DFT results

According to r2SCAN, Ta3AlC (space group Pm-3m) has a crystal density of 12.42 g/cm3, an E_compound − E_competing phases of 409 meV atom⁻¹, a cohesive energy of 7.16 eV/atom and a DOS(EF) of 1.06 per eV per atom.
According to r2SCAN+U, monoclinic CoMgF₆ (space group C2/m) has a crystal density of 3.43 g/cm3 and an E_compound − E_competing phases of 17 meV atom⁻¹.
According to r2SCAN+rVV10, monoclinic RuDySr₂O₆ (space group P2₁/c) (remark: 4f moments left out) has a net spin moment of 0.00 μB/atom.
According to r2SCAN, Reuss's bound at 300 K, BaMgSi (space group P4/nmm) has a Reuss bulk modulus KR at 300 K (r2SCAN) of 33.9 GPa.
At the r2SCAN+rVV10 level, tetragonal ThAsTe (space group P4/nmm) shows a crystal density of 8.80 g/cm3, an E_compound − E_competing phases of 12 meV atom⁻¹, a cohesive energy of 5.34 eV/atom and a DOS(EF) of 0.21 per eV per atom.
At the r2SCAN level, zinc-blende BeS (space group F-43m) shows a crystal density of 2.36 g/cm3 and a cohesive energy of 4.60 eV/atom. As measured, it has a density of 2.36 g/cm³ (cubic, 298 K) and a cohesive energy of 200.8 kcal/mol (zincblende).
At the r2SCAN, harmonic level, L21 AlHfPd₂ shows a minimum optical phonon frequency at q = 0 (r2SCAN, imaginary given as negative) of 74 1/cm, a highest zone-centre mode frequency from r²SCAN, neglecting LO–TO splitting of 238 1/cm, a softest cell-doubling zone-boundary phonon in r2SCAN (imaginary frequencies given as negative) of 36 1/cm, a phonon ω_min (r2SCAN, negative if imaginary, else 0) of 0 1/cm, a highest lattice vibrational frequency from the r2SCAN meta-GGA of 266 1/cm and a mode-averaged phonon frequency ω_avg from the r2SCAN meta-GGA of 134 1/cm.
At the r2SCAN level, BaLa2MnS5 (space group I4/mcm) shows a maximum magnetic moment on an individual atom of 3.99 μ_B, a saturation magnetisation μ_0M_s of 0.00 T and a magnetic energy difference ΔE = E_other − EFM (lowest-energy other order) of -25 meV per magnetic atom. In experiments on BaLa2MnS5 (I4/mcm), the ordered moment is 4.21 μB (for Mn, at 7 K, by neutron diffraction, on a powder).
According to HSE06, trigonal Ti₂ThO₆ (space group P3̄1m) has a computed bandgap of 4.86 eV.
At the r2SCAN+rVV10 level, rhombohedral SnPb₄Se₅ (space group R3̄m) shows a rigidity modulus of 31 GPa and a Young's modulus of 78 GPa.
According to AMSET (on r2SCAN's bands), Cd4BeTe5 (space group I-4) (light: lamp, lifetime: 1, gap: G0W0, bands: semilocal) has an electron mobility μn in the solar cell of 451.9 cm²/(V s) and a hole mobility in the cell of 50.7 cm²/(V s).
At the PBEsol level, Zr5Ru19P12 (space group P-62m) shows a bulk modulus of 258 GPa.
According to r2SCAN, monoclinic FeMn₂V₈ (space group C2/m) has an average volume per atom of 12.5 Å^3/atom.
According to r2SCAN+U, tetragonal MnNi₁₈O₂₀ (space group I4/mmm) has a maximum magnetic moment on an individual atom of 2.66 μ_B, a saturation magnetisation μ_0M_s of 0.10 T and a magnetic energy difference ΔE = E_other − EFM (lowest-energy other order) of -99 meV per magnetic atom.
At the r2SCAN level, the (110) face of tetragonal Sn₃InTe₄ (space group P4/mmm) shows a surface energy σ of 0.19 J/m2.
At the r2SCAN+rVV10 level, orthorhombic In₂Rb₃Sb₃ (space group Cmcm) shows a crystal density of 4.83 g/cm3, an E_compound − E_competing phases of 23 meV atom⁻¹ and a cohesive energy of 2.52 eV/atom.